formula	space group	functional	remark	highest Γ-point phonon frequency [1/cm]	measured
barium zinc niobium oxide (Ba3ZnNb2O9)	P-3m1	r2SCAN	without LO-TO splitting	785	highest zone-centre phonon = 783.7 cm⁻¹ (powder, 295 K, Raman)
nickel oxide (NiO)	Fm-3m	r2SCAN+U	without LO-TO splitting	390	highest zone-centre phonon = 399 cm⁻¹ (at room temperature, by infrared reflectivity, on a single crystal)
Li4Sr3Ge2N6	C2/m	r2SCANh	without LO-TO splitting	764	-
Ag2BeSiS4	I-4	r2SCANh	without LO-TO splitting	529	-
GeSi2O6	C2/c	r2SCAN	without LO-TO splitting	1153	-
SrCaLaBiO6	Pc	r2SCAN	without LO-TO splitting	610	-
TeSeO4	Ima2	HSE06	without LO-TO splitting	862	-
Hf3SnO8	P2	HSE06	without LO-TO splitting	778	-
TiO(SO4)	Pnma	HSE06	without LO-TO splitting	1301	-
calcium iron rhodium oxide (Ca3FeRhO6)	R-3c	r2SCAN	without LO-TO splitting	661	-
K2TeS2	Cmc21	r2SCAN+rVV10	without LO-TO splitting	338	-
CuMnO2	C2/m	r2SCAN+U	without LO-TO splitting	680	highest zone-centre phonon = 679 cm⁻¹ (powder, Raman scattering at room temperature)
tin molybdenum oxide (Sn2MoO6)	Cmmm	HSE06	without LO-TO splitting	777	-
bismuth magnesium titanium oxide (Bi2MgTiO6)	R3	r2SCANh	without LO-TO splitting	721	-
scandium gallium oxide (Sc3Ga5O12)	Ia-3d	r2SCANh	without LO-TO splitting	811	-
VSbO5	Cc	r2SCAN	without LO-TO splitting	1070	-